Simulation summary

Q: What does SevenNet-l3i5 (machine-learned potential) give for monoclinic Ge₅Si₂C₃ (Cm) (12 GPa) (remark: doubtful: it relaxed to a cell whose proportions differ from the given one's by over 8%)?
A: The volume is 13.5 Å³/atom.

Q: What does DFT-PBE give for monoclinic Cd₂ScKF₈ (Cm) (ε_[010] = -0.75%, uniaxial)?
A: The calculated smallest direct gap is 3.666 eV.

Task: estimate the PBE+D3(BJ) result for soda niter (NaNO₃) ((0001) biaxial strain, ε = +1.5%).
Answer: volume 12.7 Å³/atom
In the lab, unstrained NaNO3 (R-3c) shows a volume of 12.28 Å³/atom (diffraction).

Task: estimate the PET-MAD-S 1.6 (machine-learned potential) result for rhombohedral Ga₄Al₃As₇ (R3m).
Answer: bulk modulus 66 GPa

Task: estimate the DFT-PBE result for Nb2AuCuSi4 (P-4m2).
Answer: density of states within about 0.2 eV of the Fermi level 0.183 states/eV per atom

Q: What does DFT-PBE give for trigonal Sc₂MgSi₂O₈ (P3̄c1) (remark: doubtful)?
A: The mean electron mass is 0.60 m_e.

Q: What does PET-OMat-S+D3(BJ) (machine-learned potential) give for CsNaMnH6 (F-43m)?
A: The lowest optical phonon at the zone centre (negative if imaginary) is -268.6 cm⁻¹.

Q: What does DFT-PBEsol give for orthorhombic MnLaSi₂ (Cmcm)?
A: The net moment is 0.46 μB/atom.
When MnLaSi2 (Cmcm) is measured, the net moment is 0.45 μB/atom (extrapolated to infinite field, at 4.2 K, by magnetic measurements, on a polycrystal).

Q: What does PET-OMat-S (machine-learned potential) give for tetragonal Fe₂CsSiAs (I4mm) (+1.5% biaxial (001) strain at constant perpendicular cell length) (remark: doubtful: it relaxed to a cell whose proportions differ from the given one's by over 8%)?
A: The energy relative to the unstrained cell is 1.409 meV/atom and the mean in-plane stress, positive in tension is 0.666 GPa.

Task: estimate the GW (G0W0 from LDA) result for tetragonal ordered Hf₀.₅Zr₀.₅O₂ (P4̄m2) ((001) biaxial strain, ε = +1.6%).
Answer: calculated band gap 5.70 eV

Task: estimate the DFT-PBE result for zinc-blende FeN (F-43m) (at 6 GPa) (remark: doubtful).
Answer: density of states within about 0.2 eV of the Fermi level 0.650 states/eV per atom and mean Fermi velocity 3.651 10⁵ m/s

Q: What does DFT-PBEsol give for rhombohedral ordered Zr₀.₅Ti₀.₅N (R3̄m) (remark: doubtful: it includes the strain energy of another functional's geometry)?
A: The energy relative to the C2/m structure is -8.91 meV/atom.

Q: What does PET-OMAD-S (machine-learned potential) give for hexagonal ZnTe (P6₃mc)?
A: The volume is 28.0 Å³/atom.
As measured, ZnTe (P63mc) has a volume of 27.59 Å³/atom (diffraction).

Q: What does DFT-PBEsol give for tetragonal AgNb (P4/mmm) ((001) biaxial strain, ε = -1.5%)?
A: The calculated band gap is 0.00 eV.

Task: estimate the DFT (LDA) result for O3-CrNaO₂ (R3̄m) (remark: not the ground state).
Answer: calculated band gap 1.20 eV

Task: estimate the DFT-PBEsol result for cubic Ga₄As₃N (P4̄3m).
Answer: density 5.548 g/cm³, mean distance to the nearest neighbour 2.199 Å, lattice constant a 5.371 Å and mean distance from the N site to its 4 nearest neighbours 2.062 Å

Q: What does DFT-r2SCAN give for Li3Fe3SbO8 (C2/m)?
A: The largest spin moment on one atom is 4.050 μB.

Task: estimate the DFT-PBEsol result for diamond cubic Si (Fd-3m).
Answer: volume 20.1 Å³/atom
Measurements on it find a volume of 20.02 Å³/atom (diffraction).

Task: estimate the DFT-r2SCAN result for BaHfCr2O7 (Imma).
Answer: density 6.727 g/cm³, mean distance to the nearest neighbour 1.981 Å, lattice constant a 6.762 Å, lattice constant b 7.317 Å, lattice constant c 10.61 Å and mean distance from the Cr site to its 6 nearest neighbours 1.960 Å

Q: What does HSEsol give for monoclinic Sn₂Ge₂SeSTe₂ (Pm)?
A: The calculated band gap is 0.74 eV.

Task: estimate the DFT-PBE result for a 2D sheet of ordered GeAs₀.₅P₀.₅ (+1.5% in-plane biaxial strain).
Answer: energy relative to the unstrained cell 3.966 meV/atom and mean in-plane stress, positive in tension 1.226 N/m

Task: estimate the DFT-PBE result for monoclinic In₂Sc₃YN₆ (Cm) (ε_[100] = -1.5%, uniaxial).
Answer: energy relative to the unstrained cell 1.986 meV/atom and uniaxial stress, positive in tension -3.299 GPa

Task: estimate the TPSS result for a 2D sheet of ordered WS₁.₅Se₀.₅ (remark: doubtful).
Answer: electron affinity 3.48 eV

Task: estimate the DFT-PBE result for hexagonal RhHfGe (P6̄2m) (ε_[0001] = +1%, uniaxial).
Answer: volume 16.7 Å³/atom

Q: What does DFT (LDA) give for rhombohedral Al₅ScN₆ (R3)?
A: The mean electron mass is 0.80 m_e.

Q: What does DFT-PBEsol give for WSb2 (Pnnm)?
A: The volume is 22.4 Å³/atom.

Q: What does DFT-r2SCAN give for cubic K₂SeBr₆ (Fm3̄m)?
A: The mean electron mass is 0.36 m_e.

Q: What does PET-OMat-S+D3(BJ) (machine-learned potential) give for orthorhombic AuLiS (Fddd) ((100) biaxial strain, ε = +1%)?
A: The energy relative to the unstrained cell is 1.060 meV/atom and the mean in-plane stress, positive in tension is 0.879 GPa.

Q: What does r2SCAN+rVV10 give for monoclinic ordered Mg₀.₅Zn₀.₅O (Cm) (ε_[010] = +1.5%, uniaxial) (remark: doubtful)?
A: The hole mass (harmonic mean over directions) is 1.074 m_e.

Task: estimate the PET-OMat-S (machine-learned potential) result for orthorhombic ZnHg₂Pd (Pmm2) ((001) biaxial strain, ε = -3%).
Answer: energy relative to the unstrained cell 6.572 meV/atom and mean in-plane stress, positive in tension -1.912 GPa

Task: estimate the LAK result for tetragonal Sn₂Mn (I4/mcm).
Answer: net moment 0.88 μB/atom

Task: estimate the WC result for cubic NbTiBaKO₆ (F4̄3m) (remark: doubtful: it includes the strain energy of another functional's geometry).
Answer: energy of formation -2.90 eV/atom